First-principles data

monoclinic Mo₂W₂S₅Se₃ in Pm | GFN1-xTB (tight binding) (remark: doubtful) | conduction-band effective mass: 0.89 m_0
tetragonal Al₉CuAgIr in P4mm, (001) biaxial strain, ε = +0.75% | MACE-MPA-0 (machine-learned potential) | ΔE vs. the undeformed cell: 0.752 meV atom⁻¹ | ⟨σ∥⟩ (tension positive): 1.039 GPa
Ba3ZrTi2O9 in Pmm2 | HSE | calculated Eg^dir: 4.041 eV
nevskite (BiSe) | PW91 | calculated Eg: 0.0 eV
Li2NbBiO6 in R-3, -0.75% uniaxial strain along [0001] | GGA-PBEsol | conduction-band effective mass: 0.71 m_0
monoclinic MoWS₂Se₂ in Cm, shear strain of +1.2% between the [010] and [001] directions | PET-MAD-S 1.6+D3(BJ) (machine-learned potential) | ΔE vs. the undeformed cell: 0.728 meV atom⁻¹ | shear component of the stress tensor: 0.986 GPa
hexagonal Ga₂CuSiN₄ in P-6m2 | MACE-MPA-0 (machine-learned potential) | lowest optical phonon frequency at Γ (imaginary shown as negative): -110.2 cm-1
monoclinic In₄PAs₂Sb in Pm, (001) biaxial strain, ε = -0.75% | GGA-PBEsol | cell volume per atom: 29 Å^3/atom
SnSi5 in P3m1 | GFN1-xTB (tight binding) | Voigt–Reuss–Hill shear modulus: 36.20 GPa | E_Hill: 93.74 GPa | elastic stiffness constant C11: 126.9 GPa | elastic stiffness constant C12: 50.33 GPa | elastic stiffness constant C13: 44.65 GPa | elastic stiffness constant C33: 152.7 GPa
orthorhombic Ca₂Sr₂As₂O in Cmm2, (100) biaxial strain, ε = -2% | PET-OMAD-S (machine-learned potential) | cell volume per atom: 24 Å^3/atom
orthorhombic TiZrPb₂O₆ in Pmm2, initialized in orthorhombic Pmm2 | r²SCAN (remark: without LO-TO splitting) | highest Γ-point phonon frequency: 729 cm-1
orthorhombic ZnGeN₂ | HSE06@PBE | calculated Eg^dir: 2.995 eV [measured: band gap = 3.4 eV (beta-NaFeO2-type orthorhombic, powder, UV-vis diffuse reflectance)]
h-BN | B3LYP | calculated Eg: 5.2 eV [measured: band gap = 6.4 eV (hexagonal, approximate)]
Ag3AuCu2Sn2 in Amm2 | rSCAN | calculated Eg: 0.0 eV
monoclinic ordered Sc₀.₆In₀.₄N in C2/m | GGA-PBE | cell volume per atom: 12 Å^3/atom
monoclinic PtTaS₂Se₂ in C2/m | rev-vdW-DF2 | cell volume per atom: 22 Å^3/atom
tetragonal Nb₂CaBaO₆ in P4/mmm | r²SCAN | calculated Eg: 0.0 eV
Ta in Im-3m, at 2 GPa | GGA-PBEsol | elastic stiffness constant C44: 78.41 GPa | polycrystalline Poisson's ratio ν (Hill average): 0.351 | polycrystalline longitudinal sound velocity: 4.257 km s⁻¹ | vt (polycrystal): 2.040 km s⁻¹ | elastic Debye temperature θD: 263.2 K [measured: Ta (Im-3m) at ambient pressure: longitudinal speed of sound = 4159 m/s (293 K), transverse speed of sound = 2036 m/s (293 K); Ta (bcc, Im-3m) at ambient pressure: C44 = 81.8 GPa (single crystal, 300 K, adiabatic), Poisson's ratio = 0.342, Debye temperature = 230 K (calorimetric)]
monoclinic SnInAg in Cm, (010) biaxial strain, ε = -1% | RPBE | DOS near EF (about ±0.2 eV): 0.416 states/eV per atom
hexagonal Fe₆ZrGe₆ in P6/mmm, shear strain of +1.5% between the [1-100] and [11-20] directions | SevenNet-0 (machine-learned potential) | ΔE vs. the undeformed cell: 0.325 meV atom⁻¹ | shear component of the stress tensor: 0.502 GPa
rhombohedral AlGa₂InSb₄ in R3m, -2% strain applied along the [11-20] axis | DFT-LDA | cell volume per atom: 29 Å^3/atom
FePd9 in P-6m2 | EAM (force field) | elastic stiffness constant C44: 36.95 GPa
tetragonal VInBa₂O₆ in P4/mmm | WC | DOS near EF (about ±0.2 eV): 0.112 states/eV per atom
trigonal YGaO₃ in P3m1 | GGA-PBEsol | lowest optical phonon frequency at Γ (imaginary shown as negative): 101.6 cm-1 | average electronic part of the relative permittivity: 4.871 | orientationally averaged refractive index in the long-wavelength limit: 2.207
tetragonal InGe in I-4m2 | GGA-PBEsol | cell volume per atom: 22 Å^3/atom
orthorhombic AgW₂ in Cmmm | GGA-PBEsol | DOS near EF (about ±0.2 eV): 0.463 states/eV per atom
W3Nb in Cmmm | MACE-MPA-0 (machine-learned potential) | cell volume per atom: 17 Å^3/atom
cubic Pt in Fm-3m | MS2 | DOS near EF (about ±0.2 eV): 1.712 states/eV per atom | ⟨vF⟩: 4.430 10⁵ m/s
hexagonal AlGaIn₂Se₆ in P-6m2 | SevenNet-0 (machine-learned potential) | cell volume per atom: 25 Å^3/atom
rhombohedral LuYO₃ in R3c, +1.5% strain applied along the [11-20] axis | PBE0 | calculated Eg^dir: 6.684 eV
tetragonal ordered InAs₀.₂₅Sb₀.₇₅ in P-4m2 | r²SCAN | calculated Eg: 0.0 eV
triclinic SnNi₄Li₃O₈ in P-1 | r²SCAN | magnetic moment: 0.1 μ_B/atom